Calculated properties

At the r²SCAN level, stannite-type Cu$_{2}$HgGeS$_{4}$ (ε = -2.25% along [110], all other strain components zero) (remark: without LO-TO splitting) shows a highest optical phonon frequency at Γ of 386 cm-1.
According to optPBE-vdW, chloromagnesite (MgCl$_{2}$) (remark: without LO-TO splitting) has a highest optical phonon frequency at Γ of 337 cm-1.
According to MACE-MPA-0+D3(BJ) (machine-learned potential), Na$_{3}$TeO$_{3}$F$_{3}$ (space group R3) (P = 3 GPa) (remark: without LO-TO splitting) has a highest optical phonon frequency at Γ of 766 cm-1.
At the PET-OMat-S (machine-learned potential) level, NiS2 (space group Pnnm) (remark: without LO-TO splitting) shows a highest optical phonon frequency at Γ of 406 cm-1. When NiS2 (Pa-3) is measured, the highest zone-centre phonon is 490 cm⁻¹ (Raman).
At the PET-MAD-S 1.6 (machine-learned potential) level, Sc$_{3}$Zn$_{2}$Al (space group P$\bar{3}$m1) (remark: without LO-TO splitting) shows a highest optical phonon frequency at Γ of 306 cm-1.
At the MACE-MPA-0+D3(BJ) (machine-learned potential) level, BeZn$_{3}$S$_{4}$ (space group P$\bar{4}$3m) (remark: without LO-TO splitting) shows a highest optical phonon frequency at Γ of 491 cm-1.
According to GGA-PBEsol, BaCuGe$_{3}$ (space group I4mm) (remark: without LO-TO splitting) has a highest optical phonon frequency at Γ of 204 cm-1.
According to HSE, MoIr$_{2}$Cu (space group P4/mmm) (remark: without LO-TO splitting) has a highest optical phonon frequency at Γ of 241 cm-1.
According to rev-vdW-DF2, TaMo2N (space group C2/m) (remark: without LO-TO splitting) has a highest optical phonon frequency at Γ of 653 cm-1.
According to DFT-LDA, Pt$_{2}$AuIn (space group P4/mmm) (remark: without LO-TO splitting) has a highest optical phonon frequency at Γ of 191 cm-1.
According to PET-OMAD-S (machine-learned potential), Mg$_{2}$Ge (space group P4/nmm) (remark: without LO-TO splitting) has a highest optical phonon frequency at Γ of 305 cm-1.
According to GGA-PBEsol, ordered AlAs$_{0.5}$P$_{0.5}$ (space group C222) (remark: without LO-TO splitting) has a highest optical phonon frequency at Γ of 429 cm-1.
At the GGA-PBEsol level, Sr$_{2}$Pd (space group Fm$\bar{3}$m) (remark: without LO-TO splitting) shows a highest optical phonon frequency at Γ of 130 cm-1.
According to GGA-PBEsol, ordered In$_{0.4}$Al$_{0.6}$N (space group I$\bar{4}$m2) (cell parameters taken from In$_{2}$Ga$_{3}$N$_{5}$) (remark: without LO-TO splitting) has a highest optical phonon frequency at Γ of 706 cm-1.
According to PET-OMat-S (machine-learned potential), LiYAuGa (space group F$\bar{4}$3m) (remark: without LO-TO splitting) has a highest optical phonon frequency at Γ of 273 cm-1.
At the r²SCAN level, AgBiOSe (space group P4/nmm) (+3% biaxial strain in the (110) plane) (remark: without LO-TO splitting) shows a highest optical phonon frequency at Γ of 413 cm-1.